Simulation summary

Crystal; Symmetry; System; experimental value; Functional; Remark; Result
hexagonal WNi₇; P6̄m2; neutral nickel-site vacancy (V_Ni) (site 1 of 3), periodic cell with 24 atoms; -; HSE06; doubtful: the average over energy may be far from the value at the Fermi level itself, and can even change the other way; density of states N(E) averaged over approximately E_F ± 0.4 eV 0.527 states/eV per atom
orthorhombic Hf₂Zr₂Al₃; Cmmm; neutral aluminum-on-hafnium antisite (Al_Hf), 28-site supercell, all Δμ = 0 relative to the elemental phases; -; LDA; doubtful: it includes the strain energy of another functional's geometry; formation energy 0.69 eV
orthorhombic LaAu; Pnma; (001) slab, film 11.8 angstroms in thickness; -; PBEsol; -; surface energy σ 1.12 J/m2
hexagonal TiZnGa; P6̄m2; (112̄0) slab, film 8.4 angstroms in thickness; -; HSEsol; doubtful: it includes the strain energy of another functional's geometry; surface energy σ 1.68 J/m2
monoclinic Rh₃Ni₂CuAl₆; C2/m; -; -; r²SCAN; -; "cell parameter a 8.330 Å; b-axis length 5.893 Å; c-axis length 6.604 Å"
Ca4Ag3Ge; R-3m; neutral Ag vacancy (next to 6 Ag and 8 Ca), 32-atom cell; -; mBEEF; -; density of states N(E) averaged over approximately E_F ± 0.4 eV 0.410 states/eV per atom
orthorhombic PdNiGeSi; Pmn2₁; (100) slab, film 5.0 angstroms in thickness; -; r²SCAN; -; surface energy σ 1.34 J/m2
tetragonal Ga₂Te₅; I4/m; -; a = 7.913, c = 6.848 Å (X-ray diffraction); r²SCAN; -; "cell parameter a 8.150 Å; c-axis length 6.919 Å"
monoclinic In₂Ga₃N₃As₂; Cm; (010) slab, film 7.2 angstroms in thickness; -; HISS; -; ionization energy 5.76 eV
hexagonal GeI₂; P6₃mc; 2D form, 1L; -; r2SCAN+rVV10; -; electron effective mass 0.24 m₀
monoclinic Fr₂Na₃Br₅; C2/m; -; -; HSE06; -; calculated minimum direct band gap 4.871 eV
monoclinic MnPtS₄; P2/m; -; -; PBE0-1/3; -; magnetic moment per atom 0.50 Bohr magnetons per atom
tetragonal PbSn₂SSe₂; I4/mmm; (110) slab, film 11.8 angstroms in thickness; -; r²SCAN; -; ionization energy 4.12 eV
cubic ZnSe; -; platinum substituting for zinc (Pt_Zn), site fraction 1/16; undoped ZnSe (F-43m): band gap 2.8 eV (0 K); OFR2; -; "calculated largest gap near E_F 0.515 eV; calculated energy of the lowest unoccupied state relative to the highest occupied state 0.000 eV"
hexagonal VAu₃; P6₃/mmc; (0001) slab, film 4.6 angstroms in thickness; -; CHGNet 0.3.0 (machine-learned potential); not the ground state; surface energy σ 0.35 J/m2
trigonal TiMoAlN; P3̄m1; neutral molybdenum-site vacancy (V_Mo), 32-site supercell, all Δμ = 0 relative to the elemental phases; -; r²SCAN; -; formation energy 0.50 eV
Ag6InAl; P4/mmm; neutral Al vacancy, 32-atom cell; -; r2SCAN+rVV10+SOC; -; density of states N(E) averaged over approximately E_F ± 0.4 eV 0.298 states/eV per atom
orthorhombic Ti₂TaSi₆; C222; neutral silicon-site vacancy (V_Si) (10-fold site), periodic cell with 36 atoms; -; PBEsol; -; density of states N(E) averaged over approximately E_F ± 0.4 eV 0.406 states/eV per atom
orthorhombic Ge₂Si₂C; Imm2; -; -; AM05; -; density of states N(E) averaged over approximately E_F ± 0.2 eV 0.091 states/eV per atom
trigonal Co₂Ni₇; P3̄1m; (112̄0) slab, film 6.4 angstroms in thickness; -; r²SCAN; -; surface energy σ 2.52 J/m2
tetragonal Au₂Ag₂SnBi; I4mm; neutral tin-on-bismuth antisite (Sn_Bi), periodic cell with 30 atoms; -; r2SCAN+SOC; -; density of states N(E) averaged over approximately E_F ± 0.4 eV 0.334 states/eV per atom
rhombohedral CaMgP₂Se₆; R3; 2D form, 1L; -; MGGAC; -; ionization energy 6.93 eV
orthorhombic ScAuO₃; Cmmm; neutral lithium in an interstitial position (Liᵢ), periodic cell with 30 atoms; -; r²SCAN; -; "total spin moment m_s of the cell 1 μB; largest local spin magnetic moment μ_spin 0.486 μB"
Pd2Ni3GeSi3; Amm2; -; -; PET-OMat-S (machine-learned potential); -; atomic volume 13.2 Å^3/atom
rhombohedral ordered Sn₀.₂₅Ge₀.₇₅Te; R3m; aluminum substituting for germanium (Al_Ge), site fraction 1/12; -; r²SCAN; -; substitution energy E_sub -0.10 eV
tetragonal Au₈Ge; I4/mmm; neutral germanium-on-gold antisite (Ge_Au) (next to 11 Au and 1 Ge), periodic cell with 27 atoms; -; LDA; -; density of states N(E) averaged over approximately E_F ± 0.4 eV 0.332 states/eV per atom
orthorhombic In₂S₃; Pbam; 2D form, 2 monolayers; -; LDA; -; electron effective mass 0.25 m₀
tetragonal Hf₇C₂N₅; I4/mmm; -; -; PBEsol; -; K_0 273 GPa
Si3Ge2Sn; Cm; -; -; HSE06; -; "calculated largest gap near E_F 0.488 eV; calculated energy of the lowest unoccupied state relative to the highest occupied state 0.488 eV"
TiNi2Si6; P-3m1; neutral Ni vacancy, 36-atom cell, from the pure elements; -; r²SCAN; -; formation energy 2.40 eV
hexagonal Hf₂Fe₃Sn; P6₃/mmc; neutral tin-on-hafnium antisite (Sn_Hf), 36-site supercell, all Δμ = 0 relative to the elemental phases; -; PET-OMat-S (machine-learned potential); -; formation energy 1.11 eV
hexagonal Hf₂Co₃Al; P6₃/mmc; -; -; SevenNet-l3i5 (machine-learned potential); -; formation energy per atom -0.52 eV per atom